Computed values

compound & symmetry & case & measured & theory & remark & computed VBM–CBM gap [eV] \\
\hline
SnNi4Pd4Ge3 & Fmm2 & - & - & HSE06 & - & 0.00 \\
MgV2Rh3 & P4/mmm & (110) surface, 8.0 Å film & - & HSE06 & - & 0.00 \\
dihafnium silicide(10-10) surface & P-62m & film thickness 12.5 Å & - & HSEsol & - & 0.00 \\
rutile TiO2 & P42/mnm & - & band gap 3.0 eV (rutile, bulk) & LDA+U & - & 2.17 \\
ordered W1.5Mo0.5Cr & P4/mmm & - & - & HSE06 & - & 0.00 \\
Sc2SiSe & R-3m & - & - & vdW-DF2 & - & 0.00 \\
Ru3TiP2 & Pmc21 & - & - & r2SCAN+D3(BJ) & - & 0.00 \\
BaZnBiSb & I4/mmm & (100) surface, 4.5 Å film & - & HSE06 & - & 0.72 \\
ordered In0.5Al0.5Te(11-20) surface & R3m & film thickness 8.1 Å & - & r2SCAN & - & 0.51 \\
Zr2TiHfSe2Te6 & P1 & - & - & r2SCAN+D3(BJ) & - & 0.00 \\
Ga2Ni2Ca(100) surface & P4/nmm & film thickness 4.1 Å & - & PBEsol & - & 0.00 \\
ordered MoS1.5Te0.5 & C2/m & sheet, 1L & - & HSE06+D3 & - & 2.04 \\
CuWTi(100) surface & P4/nmm & film thickness 6.3 Å & - & HSE06 & - & 0.00 \\
trichromium silicide & Pm-3n & - & band gap 0 eV (A15, metallic, no gap) & PBEsol & - & 0.00 \\
ScY4Sb5 & - & (100) film, ~14 Å slab cut parallel to the {310} planes of the cubic parent structure & - & r2SCAN & - & 0.00 \\
delafossite copper gallium oxide(10-10) surface & - & film thickness 6.0 Å & bulk CuGaO2 (R-3m): band gap 2.55 eV (powder, optical absorption) & vdW-DF2 & - & 0.00 \\
Al3GaN2P2(010) surface & Cm & film thickness 5.2 Å & - & LDA & - & 1.33 \\
Cd3PbS4(010) surface & Cm & film thickness 4.2 Å & - & LDA & - & 2.34 \\
Al2NiSc(001) surface & Cmcm & film thickness 10.0 Å & - & HSE06 & - & 0.00 \\
trigonal InNa3Cl6(0001) surface & - & film thickness 6.2 Å & - & HSE12s & - & 5.61 \\
Ni3CoFe2(10-10) surface & P-3m1 & film thickness 8.5 Å & - & HSE06 & - & 0.00 \\
Li3BrI2(100) surface & Imm2 & film thickness 10.9 Å & - & HSE12s & - & 5.48 \\
HfAg2BaSe4(001) surface & I222 & film thickness 12.8 Å & - & HSE06 & - & 2.13 \\
Cs2NbCl4I2 & I4/mmm & (100) surface, 11.6 Å film & - & HSE06 & - & 0.00 \\
Al2Ag2Ca & P4/nmm & - & - & HSE06 & - & 0.00 \\
Pb5SSe2Te2 & Immm & - & - & HSE06 & - & 0.74 \\
Zr2HfN & Immm & - & - & TM & - & 0.00 \\
VMo & - & (001) film, about 12 Å thick ({100} on the underlying cubic axes), with W for the outermost Mo & - & HSE06 & - & 0.00 \\
ZnCaAsH & R-3m & - & - & PBEsol & - & 0.65 \\
GaCuHf2 & Fm-3m & - & - & PBEsol & - & 0.00 \\
Sc4Te4Se & C2/m & - & - & r2SCAN+SOC & - & 0.00 \\
CrNaK2H6 & Fm-3m & - & - & HSE06 & doubtful: the run may have ended in a false, metastable or unconverged electronic or spin state & 4.52 \\